Formula & Symmetry & Case & Functional & Computed Eg [eV] & measured \\
\hline
Sr3PdAl3Ge2 & P-62m & - & HSE & 0.0 & - \\
Nb2GaC MAX phase & P63/mmc & - & HSE12 & 0.0 & - \\
Nb2MoRu & Fm-3m & - & LDA & 0.0 & - \\
ordered Si0.5Ge0.5O2 & Cc & - & DD-RSH-CAM & 10.0 & - \\
CaPd2P4 & I4/mmm & - & optB86b-vdW & 0.0 & - \\
Ti2Pt2NiCuAl2 & P-4m2 & -3% uniaxial strain along [001], other dimensions held & HSE & 0.0 & - \\
BaCu2GeS4 & P3121 & - & Hartree-Fock & 9.2 & band gap 2.47 eV (powder) \\
V7Pt & I4/mmm & - & r²SCAN+SOC & 0.0 & - \\
MoNiCu2 & P4mm & - & HSE & 0.0 & - \\
chalcopyrite AuInS2 & - & - & HSE & 0.4 & - \\
SrCa2Zr3N6 & C2/m & - & HSE & 1.3 & - \\
ScAl4Sb5 & I-4 & - & r²SCAN+SOC & 1.3 & - \\